* rhombohedral lithium beryllium chromium oxide LiBe2CrO4 (space group R3m): r2SCAN+U site magnetic moment (max.) 2.34 μ_B, μ_0M_s 0.00 T, energy advantage of parallel spin alignment over the best alternative arrangement -117 meV per magnetic atom
* crednerite CuMnO2: r²SCAN site magnetic moment (max.) 3.26 μ_B, μ_0M_s 0.00 T, energy advantage of parallel spin alignment over the best alternative arrangement -49.3 meV per magnetic atom; vs experiment: ordered moment = 3.03 μB (for Mn, 4 K, neutron powder diffraction)